DFT results

[PET-OMat-S (machine-learned potential)] CrNiGe [P6_3/mmc, No. 194] (remark: not the ground state): volume per atom = 13 Å³ per atom
[r²SCAN+D3(BJ)] C5H8O3S2 [P2_1/c, No. 14], pressure: 2 GPa: volume per atom = 9 Å³ per atom; vs measured: C5H8O3S2 (P21/c) at ambient pressure: volume = 11.37 Å³/atom (150 K, diffraction)